crystal, symmetry, system, method, result, observed
cubic RhIrCr6, "Pm-3, #200", -, r2SCAN, lattice parameter along the a axis 4.596 Å; ρ 10.38 g/cc; average nearest-neighbor distance 2.356 Å; shortest Ir–neighbor distance in the first coordination shell 2.572 Å; distance from iridium to the furthest atom in its first coordination sphere 2.572 Å, -
monoclinic iron monosilicide (FeSi), "P21/c, #14", +0.8% [100] uniaxial strain, r2SCAN, lattice parameter along the a axis 4.366 Å; b 4.393 Å; lattice constant c 5.150 Å; ρ 6.420 g/cc; average nearest-neighbor distance 2.301 Å; shortest Si–neighbor distance in the first coordination shell 2.301 Å, unstrained FeSi (P213): density = 6.16 g/cm³ (X-ray)
tetragonal Ni3Ta2, "P4/nmm, #129", "(001) biaxial strain, ε = -0.5%", r2SCAN, lattice parameter along the a axis 3.130 Å; lattice constant c 13.68 Å; ρ 13.33 g/cc; average nearest-neighbor distance 2.571 Å; shortest Ni–neighbor distance in the first coordination shell 2.569 Å; distance from nickel to the furthest atom in its first coordination sphere 2.638 Å, -
rhombohedral GaIn6Sb7, "R3, #146", -, r2SCAN, lattice parameter along the a axis 12.14 Å; lattice constant c 11.24 Å; ρ 5.589 g/cc; average nearest-neighbor distance 2.773 Å, -
tetragonal Ga2NiMgCa, "P4/mmm, #123", pressure: 6 GPa, r2SCAN, lattice parameter along the a axis 4.478 Å; lattice constant c 4.562 Å; ρ 4.765 g/cc; average nearest-neighbor distance 2.433 Å; shortest Ca–neighbor distance in the first coordination shell 3.166 Å; distance from calcium to the furthest atom in its first coordination sphere 3.196 Å, -
NpOI, P4/nmm, -, rVV10, lattice parameter along the a axis 4.065 Å; lattice constant c 9.074 Å; ρ 8.416 g/cc; average nearest-neighbor distance 2.703 Å, "a = 4.051, c = 9.193 Å (diffraction)"
monoclinic SnTi2Hf2S10, "C2/m, #12", -, r2SCAN+D3(BJ), lattice parameter along the a axis 21.91 Å; b 3.547 Å; lattice constant c 8.469 Å; ρ 4.653 g/cc; average nearest-neighbor distance 2.462 Å; angle β between the conventional lattice vectors a and c 104.7 deg, -
monoclinic NbTaK2O6, "Cm, #8", -1% [001] uniaxial strain, r2SCAN, lattice parameter along the a axis 5.699 Å; b 5.684 Å; lattice constant c 7.917 Å; ρ 5.803 g/cc; average nearest-neighbor distance 2.090 Å; shortest O–neighbor distance in the first coordination shell 1.879 Å, -
monoclinic AgCuY2Se4, "Pm, #6", "(001) biaxial strain, ε = +2.4%", r2SCAN, lattice parameter along the a axis 6.758 Å; b 4.249 Å; lattice constant c 7.067 Å; ρ 5.442 g/cc; average nearest-neighbor distance 2.601 Å; shortest Ag–neighbor distance in the first coordination shell 2.600 Å, -
alpha-lead(II) oxide, -, -1% [110] uniaxial strain, r2SCAN+rVV10, lattice parameter along the a axis 3.958 Å; lattice constant c 5.053 Å; ρ 9.364 g/cc; average nearest-neighbor distance 2.311 Å; shortest Pb–neighbor distance in the first coordination shell 2.311 Å; distance from lead to the furthest atom in its first coordination sphere 2.311 Å, "unstrained PbO (P4/nmm): a = 3.967, c = 4.994 Å (30 K, diffraction); unstrained PbO (litharge, P4/nmm): density = 9.36 g/cm³"
monoclinic Pd8Mg6SbAs, "P2/m, #10", "(001) biaxial strain, ε = +1%", r2SCAN, lattice parameter along the a axis 7.846 Å; b 4.534 Å; lattice constant c 7.753 Å; ρ 7.653 g/cc; average nearest-neighbor distance 2.705 Å; shortest As–neighbor distance in the first coordination shell 2.663 Å, -
rhombohedral Ga3InBSb5, "R3m, #160", -, r2SCAN, lattice parameter along the a axis 4.277 Å; lattice constant c 52.90 Å; ρ 5.608 g/cc; average nearest-neighbor distance 2.568 Å, -
tetragonal NiPd4Ru4, "I4/mmm, #139", +2% [001] uniaxial strain, r2SCAN, lattice parameter along the a axis 8.098 Å; lattice constant c 3.848 Å; ρ 11.70 g/cc; average nearest-neighbor distance 2.611 Å; shortest Ni–neighbor distance in the first coordination shell 2.700 Å; distance from nickel to the furthest atom in its first coordination sphere 2.789 Å, -
monoclinic TiRbSe2, "C2/c, #15", -, r2SCAN, lattice parameter along the a axis 7.691 Å; b 12.32 Å; lattice constant c 6.089 Å; ρ 3.668 g/cc; average nearest-neighbor distance 2.757 Å; angle β between the conventional lattice vectors a and c 114.0 deg, -
hexagonal GaB2As3, "P63mc, #186", "(0001) biaxial strain, ε = +0.5%", r2SCAN, lattice parameter along the a axis 3.582 Å; lattice constant c 17.99 Å; ρ 5.250 g/cc; average nearest-neighbor distance 2.142 Å; shortest As–neighbor distance in the first coordination shell 2.079 Å; distance from arsenic to the furthest atom in its first coordination sphere 2.432 Å, -
tetragonal Sn3MgO4, "P4mm, #99", pressure: 2 GPa, r2SCAN+D3(BJ), lattice parameter along the a axis 3.804 Å; lattice constant c 8.961 Å; ρ 5.690 g/cc; average nearest-neighbor distance 2.114 Å; shortest Sn–neighbor distance in the first coordination shell 2.186 Å; distance from tin to the furthest atom in its first coordination sphere 2.247 Å, -
monoclinic Al5NbTi6, "P2/m, #10", pressure: 4 GPa, r2SCAN, lattice parameter along the a axis 4.697 Å; b 5.884 Å; lattice constant c 6.925 Å; ρ 4.501 g/cc; average nearest-neighbor distance 2.750 Å; shortest Nb–neighbor distance in the first coordination shell 2.763 Å, -
orthorhombic Ge3SiC2, "Imm2, #44", -, r2SCAN, lattice parameter along the a axis 3.369 Å; b 3.611 Å; lattice constant c 15.33 Å; ρ 4.808 g/cc; average nearest-neighbor distance 2.105 Å; shortest Si–neighbor distance in the first coordination shell 2.313 Å, -
A15 PtCr3, -, pressure: 10 GPa, r2SCAN, lattice parameter along the a axis 4.579 Å; ρ 12.14 g/cc; average nearest-neighbor distance 2.357 Å; shortest Cr–neighbor distance in the first coordination shell 2.289 Å; distance from chromium to the furthest atom in its first coordination sphere 2.804 Å; ΔV/V_0 -3.225 %, "PtCr3 (A15, Pm-3n) at ambient pressure: a = 4.706 Å"
monoclinic Fe2Sr2NaN3, "C2/c, #15", -3% [100] uniaxial strain, r2SCAN, lattice parameter along the a axis 6.308 Å; b 11.47 Å; lattice constant c 7.153 Å; ρ 4.516 g/cc; average nearest-neighbor distance 2.113 Å; shortest Fe–neighbor distance in the first coordination shell 1.861 Å, -
tetragonal Zn2RhY3, "P4/mmm, #123", -, r2SCAN, lattice parameter along the a axis 3.508 Å; lattice constant c 10.57 Å; ρ 6.390 g/cc; average nearest-neighbor distance 3.016 Å, -
COS, R3m, at 2 GPa, HSE06+D3, lattice parameter along the a axis 5.821 Å; lattice constant c 5.661 Å; ρ 1.801 g/cc; average nearest-neighbor distance 1.289 Å; shortest C–neighbor distance in the first coordination shell 1.161 Å; distance from carbon to the furthest atom in its first coordination sphere 1.161 Å, "COS (F0_2, R3m) at ambient pressure: a = 6.21, c = 5.87 Å (below 135 K)"
triclinic FeAgClBr3, "P1, #1", -, PBEsol, lattice parameter along the a axis 5.754 Å; b 5.789 Å; lattice constant c 6.701 Å; ρ 4.076 g/cc; average nearest-neighbor distance 2.319 Å, -
trigonal Ga8Se5S3, "P3m1, #156", -, HSE06+D3, lattice parameter along the a axis 3.696 Å; lattice constant c 32.42 Å; ρ 4.541 g/cc; average nearest-neighbor distance 2.410 Å; shortest Ga–neighbor distance in the first coordination shell 2.361 Å; distance from gallium to the furthest atom in its first coordination sphere 2.457 Å, -